Computed values

We ran Boltzmann equation in PET-MAD, on a structure that the potential relaxed and DFT didn't on BiSrRb (P4/nmm, #129) (temperature: 300) and found that its MLIP-BTE ⟨κ$_{lat}$⟩ at room temperature is 0.76 W/mK, its highest principal lattice thermal conductivity at room temperature from the Peierls–Boltzmann equation with a machine-learned force field is 0.89 W/mK, its min. principal κ$_L$ (300 K, BTE, MLIP) is 0.49 W/mK, its highest-to-lowest directional ratio of lattice thermal conductivity κ$_l$ at room temperature obtained by solving the BTE with a machine learning potential (MLP) is 1.83, its mean phonon thermal conductivity κ$_{ph}$ at room temperature for isotopically pure material (Boltzmann transport, machine-learned force field) is 0.76 W/mK and its mean relative phonon linewidth at room temperature (BTE, machine-learning potential) is 4.20 %. We ran Boltzmann equation in PET-OMat, on a structure that the potential relaxed and DFT didn't on AgSbS$_2$ (C2/c, #15) (temperature: 300) and found that its MLIP-BTE ⟨κ$_{lat}$⟩ at room temperature is 0.50 W/mK, its highest principal lattice thermal conductivity at room temperature from the Peierls–Boltzmann equation with a machine-learned force field is 0.67 W/mK, its min. principal κ$_L$ (300 K, BTE, MLIP) is 0.37 W/mK, its highest-to-lowest directional ratio of lattice thermal conductivity κ$_l$ at room temperature obtained by solving the BTE with a machine learning potential (MLP) is 1.81, its mean phonon thermal conductivity κ$_{ph}$ at room temperature for isotopically pure material (Boltzmann transport, machine-learned force field) is 0.50 W/mK and its mean relative phonon linewidth at room temperature (BTE, machine-learning potential) is 6.20 %. In experiments on AgSbS2 (phase not stated), the thermal conductivity is 0.5 W/(m K) (298 K). We ran Boltzmann equation in PET-OMat, on a structure that the potential relaxed and DFT didn't on RhAu$_2$FeO$_4$ (R-3m, #166) (temperature: 300) and found that its MLIP-BTE ⟨κ$_{lat}$⟩ at room temperature is 27.17 W/mK, its highest principal lattice thermal conductivity at room temperature from the Peierls–Boltzmann equation with a machine-learned force field is 29.81 W/mK, its min. principal κ$_L$ (300 K, BTE, MLIP) is 25.86 W/mK, its highest-to-lowest directional ratio of lattice thermal conductivity κ$_l$ at room temperature obtained by solving the BTE with a machine learning potential (MLP) is 1.15, its mean phonon thermal conductivity κ$_{ph}$ at room temperature for isotopically pure material (Boltzmann transport, machine-learned force field) is 27.21 W/mK and its mean relative phonon linewidth at room temperature (BTE, machine-learning potential) is 1.13 %. We ran Boltzmann equation in PET-OMat, on a structure that the potential relaxed and DFT didn't on NpCaO$_4$ (Cmmm, #65) (temperature: 300) and found that its MLIP-BTE ⟨κ$_{lat}$⟩ at room temperature is 8.70 W/mK, its highest principal lattice thermal conductivity at room temperature from the Peierls–Boltzmann equation with a machine-learned force field is 15.31 W/mK, its min. principal κ$_L$ (300 K, BTE, MLIP) is 4.27 W/mK, its highest-to-lowest directional ratio of lattice thermal conductivity κ$_l$ at room temperature obtained by solving the BTE with a machine learning potential (MLP) is 3.59, its mean phonon thermal conductivity κ$_{ph}$ at room temperature for isotopically pure material (Boltzmann transport, machine-learned force field) is 8.72 W/mK and its mean relative phonon linewidth at room temperature (BTE, machine-learning potential) is 2.60 %. When PdCuO$_2$ (Pmna, #53) (temperature: 300) is calculated with Boltzmann equation in PET-OMat, on a structure that the potential relaxed and DFT didn't (remark: without scattering by spins), the MLIP-BTE ⟨κ$_{lat}$⟩ at room temperature is 35.04 W/mK, the highest principal lattice thermal conductivity at room temperature from the Peierls–Boltzmann equation with a machine-learned force field is 38.90 W/mK, the min. principal κ$_L$ (300 K, BTE, MLIP) is 30.23 W/mK, the highest-to-lowest directional ratio of lattice thermal conductivity κ$_l$ at room temperature obtained by solving the BTE with a machine learning potential (MLP) is 1.29, the mean phonon thermal conductivity κ$_{ph}$ at room temperature for isotopically pure material (Boltzmann transport, machine-learned force field) is 36.58 W/mK and the lattice thermal conductivity along the a axis at room temperature from the Boltzmann transport equation with a machine learning interatomic potential is 38.90 W/mK. When CuTeSeI (P21/c) (temperature: 300) is calculated with Boltzmann equation in PET-MAD, on a structure that the potential relaxed and DFT didn't, the MLIP-BTE ⟨κ$_{lat}$⟩ at room temperature is 0.95 W/mK, the highest principal lattice thermal conductivity at room temperature from the Peierls–Boltzmann equation with a machine-learned force field is 1.27 W/mK, the min. principal κ$_L$ (300 K, BTE, MLIP) is 0.37 W/mK, the highest-to-lowest directional ratio of lattice thermal conductivity κ$_l$ at room temperature obtained by solving the BTE with a machine learning potential (MLP) is 3.44, the mean phonon thermal conductivity κ$_{ph}$ at room temperature for isotopically pure material (Boltzmann transport, machine-learned force field) is 0.96 W/mK and the mean relative phonon linewidth at room temperature (BTE, machine-learning potential) is 2.99 %. When Ni$_3$B$_2$O$_6$ (Pnnm, #58) (temperature: 300, grain: 20) is calculated with Boltzmann equation in PET-OMat, on a structure that the potential relaxed and DFT didn't, the MLIP-BTE ⟨κ$_{lat}$⟩ at room temperature is 9.39 W/mK, the highest principal lattice thermal conductivity at room temperature from the Peierls–Boltzmann equation with a machine-learned force field is 10.08 W/mK, the min. principal κ$_L$ (300 K, BTE, MLIP) is 9.01 W/mK, the highest-to-lowest directional ratio of lattice thermal conductivity κ$_l$ at room temperature obtained by solving the BTE with a machine learning potential (MLP) is 1.12, the mean phonon thermal conductivity κ$_{ph}$ at room temperature for isotopically pure material (Boltzmann transport, machine-learned force field) is 9.62 W/mK and the mean relative phonon linewidth at room temperature (BTE, machine-learning potential) is 1.48 %. We ran Boltzmann equation in PET-MAD, on a structure that the potential relaxed and DFT didn't on Mg$_6$YKSe$_4$S$_4$ (P-3m1, #164) (temperature: 300) and found that its MLIP-BTE ⟨κ$_{lat}$⟩ at room temperature is 8.00 W/mK, its highest principal lattice thermal conductivity at room temperature from the Peierls–Boltzmann equation with a machine-learned force field is 10.87 W/mK, its min. principal κ$_L$ (300 K, BTE, MLIP) is 2.26 W/mK, its highest-to-lowest directional ratio of lattice thermal conductivity κ$_l$ at room temperature obtained by solving the BTE with a machine learning potential (MLP) is 4.81, its mean phonon thermal conductivity κ$_{ph}$ at room temperature for isotopically pure material (Boltzmann transport, machine-learned force field) is 8.45 W/mK and its mean relative phonon linewidth at room temperature (BTE, machine-learning potential) is 0.90 %. We ran Boltzmann equation in PET-MAD, on a structure that the potential relaxed and DFT didn't on Al$_3$Ga$_2$ScO$_9$ (P6$_3$cm, #185) (temperature: 300) and found that its MLIP-BTE ⟨κ$_{lat}$⟩ at room temperature is 8.02 W/mK, its highest principal lattice thermal conductivity at room temperature from the Peierls–Boltzmann equation with a machine-learned force field is 9.28 W/mK, its min. principal κ$_L$ (300 K, BTE, MLIP) is 7.40 W/mK, its highest-to-lowest directional ratio of lattice thermal conductivity κ$_l$ at room temperature obtained by solving the BTE with a machine learning potential (MLP) is 1.25, its mean phonon thermal conductivity κ$_{ph}$ at room temperature for isotopically pure material (Boltzmann transport, machine-learned force field) is 8.36 W/mK and its mean relative phonon linewidth at room temperature (BTE, machine-learning potential) is 2.03 %. When ordered Hf$_{0.5}$Zr$_{0.5}$O$_2$ (I-4m2, #119) (temperature: 300) is calculated with Boltzmann equation in PET-MAD, on a structure that the potential relaxed and DFT didn't, the MLIP-BTE ⟨κ$_{lat}$⟩ at room temperature is 11.11 W/mK, the highest principal lattice thermal conductivity at room temperature from the Peierls–Boltzmann equation with a machine-learned force field is 14.41 W/mK, the min. principal κ$_L$ (300 K, BTE, MLIP) is 4.53 W/mK, the highest-to-lowest directional ratio of lattice thermal conductivity κ$_l$ at room temperature obtained by solving the BTE with a machine learning potential (MLP) is 3.18, the mean phonon thermal conductivity κ$_{ph}$ at room temperature for isotopically pure material (Boltzmann transport, machine-learned force field) is 11.16 W/mK and the mean relative phonon linewidth at room temperature (BTE, machine-learning potential) is 2.17 %. We ran Boltzmann equation in PET-MAD, on a structure that the potential relaxed and DFT didn't on zircon-type HfSiO$_4$ (temperature: 300) and found that its MLIP-BTE ⟨κ$_{lat}$⟩ at room temperature is 21.33 W/mK, its highest principal lattice thermal conductivity at room temperature from the Peierls–Boltzmann equation with a machine-learned force field is 26.62 W/mK, its min. principal κ$_L$ (300 K, BTE, MLIP) is 18.69 W/mK, its highest-to-lowest directional ratio of lattice thermal conductivity κ$_l$ at room temperature obtained by solving the BTE with a machine learning potential (MLP) is 1.42, its mean phonon thermal conductivity κ$_{ph}$ at room temperature for isotopically pure material (Boltzmann transport, machine-learned force field) is 21.50 W/mK and its mean relative phonon linewidth at room temperature (BTE, machine-learning potential) is 0.95 %. When it is measured, the thermal conductivity is 11 W/(m K) (polycrystal, 295 K). We ran Boltzmann equation in PET-MAD, on a structure that the potential relaxed and DFT didn't on Al$_3$Sr$_2$O$_6$Te (I4/mmm, #139) (temperature: 300) and found that its MLIP-BTE ⟨κ$_{lat}$⟩ at room temperature is 2.36 W/mK, its highest principal lattice thermal conductivity at room temperature from the Peierls–Boltzmann equation with a machine-learned force field is 2.48 W/mK, its min. principal κ$_L$ (300 K, BTE, MLIP) is 2.30 W/mK, its highest-to-lowest directional ratio of lattice thermal conductivity κ$_l$ at room temperature obtained by solving the BTE with a machine learning potential (MLP) is 1.08, its mean phonon thermal conductivity κ$_{ph}$ at room temperature for isotopically pure material (Boltzmann transport, machine-learned force field) is 2.37 W/mK and its mean relative phonon linewidth at room temperature (BTE, machine-learning potential) is 3.85 %.